Task: estimate the PBEsol result for 3C-silicon carbide in F-43m, #216 ((111) biaxial strain, ε = -1%) (remark: without LO-TO splitting).
Answer: maximum zone-center phonon frequency (no LO-TO splitting) 807 cm⁻¹
As measured, unstrained SiC (3C (zinc blende), F-43m) has a highest zone-centre phonon of 797.5 cm⁻¹ (292 K, FTIR reflectance).

Task: estimate the WC result for rutile titanium dioxide in P4_2/mnm, #136 ((001) biaxial strain, ε = +1.5%) (remark: without LO-TO splitting).
Answer: maximum zone-center phonon frequency (no LO-TO splitting) 777 cm⁻¹
Experimentally, unstrained TiO2 (P42/mnm) has a highest zone-centre phonon of 828 cm⁻¹ (300 K, polarised Raman).

Task: estimate the r2SCAN result for CsCl-type LaHg (remark: without LO-TO splitting).
Answer: maximum zone-center phonon frequency (no LO-TO splitting) 74 cm⁻¹

Q: What does PET-MAD-S 1.6 (machine-learned potential) give for Ga3PAs2 in P3m1, #156 (remark: without LO-TO splitting)?
A: The maximum zone-center phonon frequency (no LO-TO splitting) is 348 cm⁻¹.

Task: estimate the PBEsol result for CsCl-type ZrRu ((001) biaxial strain, ε = +1.2%) (remark: without LO-TO splitting).
Answer: maximum zone-center phonon frequency (no LO-TO splitting) 183 cm⁻¹

Q: What does PBE give for NaCuSnN2 in P-4m2 (remark: doubtful; without LO-TO splitting)?
A: The maximum zone-center phonon frequency (no LO-TO splitting) is 463 cm⁻¹.

Task: estimate the PBEsol result for InSc2AlN4 in P-4m2, #115 (+1.5% biaxial strain in (001), no Poisson relaxation) (remark: without LO-TO splitting).
Answer: maximum zone-center phonon frequency (no LO-TO splitting) 641 cm⁻¹

Task: estimate the rev-vdW-DF2 result for SnMoS2Se2 in P-6m2, #187 ((0001) biaxial strain, ε = +1%) (remark: without LO-TO splitting).
Answer: maximum zone-center phonon frequency (no LO-TO splitting) 346 cm⁻¹

Task: estimate the PET-OMat-S (machine-learned potential) result for LiBiGe2P4 in I-4, #82 (remark: without LO-TO splitting).
Answer: maximum zone-center phonon frequency (no LO-TO splitting) 367 cm⁻¹

Q: What does PBEsol give for Au2SnBi in P-6m2 (remark: without LO-TO splitting)?
A: The maximum zone-center phonon frequency (no LO-TO splitting) is 155 cm⁻¹.

Q: What does PET-OMat-S (machine-learned potential) give for L10 iron platinum (+1.5% biaxial strain in (001), no Poisson relaxation) (remark: without LO-TO splitting)?
A: The maximum zone-center phonon frequency (no LO-TO splitting) is 234 cm⁻¹.

Task: estimate the PBEsol result for BYNO (Ba2YNbO6) in Fm-3m, #225 (-3% axial strain in the [111] direction) (remark: without LO-TO splitting).
Answer: maximum zone-center phonon frequency (no LO-TO splitting) 817 cm⁻¹
In the lab, unstrained Ba2YNbO6 (Fm-3m) shows a highest zone-centre phonon of 806 cm⁻¹ (powder, Raman).